First-principles data

Compound	Space group	System	Theory	Remark	Result	measured
Sr₂OIBr	Ima2	(100) biaxial strain, ε = -1.5%	vdW-DF-cx	-	strain energy Es 2.739 meV per atom; average in-plane normal stress (+ tensile, − compressive) -1.057 GPa	-
RbNa₂SbO₄	I4̄2m	biaxially strained by +3% in the (001) plane, cell otherwise fixed	HISS	-	calculated E_gap 5.2 eV	-
BaMg₅P₄	P3̄m1	-	GGA-PBEsol	-	lowest Γ-point phonon frequency excluding acoustic modes (imaginary reported as negative) 75.13 cm⁻¹; average high-frequency dielectric constant 9.190; direction-averaged n(0) 3.031	-
Ga₂B₂N₃As	Cm	-	HSE	-	formation energy from the elements -0.2 eV atom⁻¹	-
ordered Mg₀.₂₅Hg₀.₂₅Zn₀.₅S	R3m	(0001) biaxial strain, ε = -2.4%	DD-RSH-CAM	-	calculated direct band gap 2.419 eV	-
HfSn₃S₃Se₅	P3m1	+1.5% axial strain in the [112̄0] direction	LDA	-	cell volume per atom 24 Å³/atom	-
Ge₃S₄Te₂	P3̄m1	-	LDA (VWN)	-	near-Fermi-level density of states (DOS, window half-width ≈ 0.2 eV) 0.453 states/eV per atom	-
Fe₃Pt₆Mn₂Ni	C2/m	-	GGA-PBEsol	not the ground state	formation energy from the elements -0.2 eV atom⁻¹	-
WC-type VN	-	-	LDA	-	cell volume per atom 8 Å³/atom	VN (Fm-3m): volume 8.77 Å³/atom (diffraction)
PtRhAl₂	I4/mmm	-	GGA-PBEsol	-	lowest Γ-point phonon frequency excluding acoustic modes (imaginary reported as negative) 56.58 cm⁻¹	-
Hf3Ge3N8	R-3m	+1.5% biaxial strain in the (11-20) plane	OFR2	-	strain energy Es 6.044 meV per atom; average in-plane normal stress (+ tensile, − compressive) 5.789 GPa	-
Sr₆HfO₈	Fm3̄m	-	SevenNet-0 (machine-learned potential)	-	cell volume per atom 18 Å³/atom	-
Ni₃CuAl₄	P4/mmm	-	r²SCAN	-	lowest Γ-point phonon frequency excluding acoustic modes (imaginary reported as negative) 116.3 cm⁻¹	-
ordered Mg₀.₂₅Hg₀.₇₅Te	P4̄m2	-	r²SCAN	-	formation energy from the elements -0.4 eV atom⁻¹	-
K₂TiRuF₆	Fm3̄m	-	r2SCAN+D3(BJ)-ATM	doubtful	maximum local spin moment 2.460 μ_B	-
Ag₂Zn	I4/mmm	(100) biaxial strain, ε = +1.2%	M11-L	-	calculated E_gap 0.0 eV	-